Calculated properties

B27 titanium monosilicide(001) surface, 7.4 Å thick film | DFT (PBE) (remark: doubtful: it includes the strain energy of another functional's geometry) | surface energy 2.5 J/m2
orthorhombic ruthenium diboride, C incorporated on the B sublattice, 1 out of 16 | DFT (PBEsol) | lattice constant a 2.842 Å | lattice constant b 4.612 Å | lattice constant c 4.033 Å | mean distance from the doped site to its 3 nearest neighbours 1.683 Å | change in volume per atom -0.431 %
molybdenum tungsten oxide MoW2O9 (Cmmm) | PET-MAD-S 1.6 (machine-learned potential) | elastic Debye temperature 594.1 K
AlBNSb(11-20) surface (R3m), 8.5 Å thick film | DFT (PBEsol) | surface energy 0.5 J/m2
magnesium antimonide Mg2Sb3 (P-3m1) | DFT (PBE) | formation energy -0.1 eV/atom
indium monoantimonide (InSb) (P3m1), neutral In-on-Sb antisite defect, In-rich case, periodic cell with 36 atoms | SevenNet-0 (machine-learned potential) | formation energy 0.5 eV
cadmium zinc sulfide CdZnS2 (R3m), (11-20) surface, 8.0 Å thick film | WC | ionization energy 6.0 eV
SnSiO4 (Cmmm), (010) surface, 6.4 Å film | HSE06@PBE | theoretical band gap 3.3 eV
Ga6Te3Se2S, 2D slab | DFT (PBEsol) | highest zone-centre vibration of the computed cell 305.9 cm⁻¹
galena (lead monosulfide), (110) surface, 10.6 Å thick film | CHGNet 0.3.0 (machine-learned potential) | surface energy 0.2 J/m2
A-type Y2O3 (P-3m1) | RPBE | volume 14 Å³/atom; vs measured: Y2O3 (Ia-3): volume 14.87 Å³/atom (diffraction)
zirconium platinum silicide ZrPtSi2 (Pmn21) | rev-vdW-DF2 (remark: doubtful: it includes the strain energy of another functional's geometry) | formation energy -0.7 eV/atom
gallium aluminum arsenide GaAl4As5 (Cm), neutral As vacancy (site 2 of 5), 30-atom cell, chemical potentials of the pure elements | PBE+D3 (remark: doubtful: it includes the strain energy of another functional's geometry) | formation energy 4.0 eV
cadmium dichloride (CdCl2) (R-3m), 2D slab, thickness of 3 layers | PBEsol+D3 | ionization energy 7.9 eV
ZrCS (C2/m) | DFT (PBE) | formation energy -0.6 eV/atom
As3SbSeTe5 (P1), P incorporated on the Te sublattice (site 4 of 5), 1 out of 15 | DFT (PBEsol) | lattice constant a 4.022 Å | lattice constant b 6.988 Å | lattice constant c 9.846 Å | mean distance from the doped site to its 6 nearest neighbours 2.798 Å | change in volume per atom -2.211 %
rutile HfO2 (P42/mnm), (001) surface, 8.0 Å film | HSE06@PBE | theoretical smallest direct gap 4.830 eV; vs measured: bulk HfO2 (phase not stated): smallest direct gap 5.9 eV
GeSi2(100) surface (C2/m), H-capped slab of thickness 5.8 Å | DFT (PBEsol) | electron affinity 3.4 eV
Ge2Sn3SiN8 (Pm) | DFT (r2SCAN) | lattice constant a 8.368 Å | lattice constant b 3.216 Å | lattice constant c 8.436 Å | β of the conventional cell 119.6 °
BiSb3Te4Se2, neutral Sb vacancy (next to 3 Se and 3 Te) in a sheet, 20-atom cell, chemical potentials of the pure elements | DFT (PBE) (remark: doubtful) | formation energy 2.2 eV
Ga4TeSe3 (P3m1) | PET-OMat-S+D3(BJ) (machine-learned potential) | bulk modulus 30 GPa
Ga3Al3P4Sb2 (Pmm2) | PET-MAD-S 1.6 (machine-learned potential) | bulk modulus 67 GPa
Zn4TeSe3 (P-43m) | DFT (PBE) | mean electron effective mass 0.08 m_e
Al3BP4 (P-43m) | hybrid DFT (HSE06) (remark: doubtful: the pseudopotential, basis or grid may have caused an error) | theoretical band gap 1.9 eV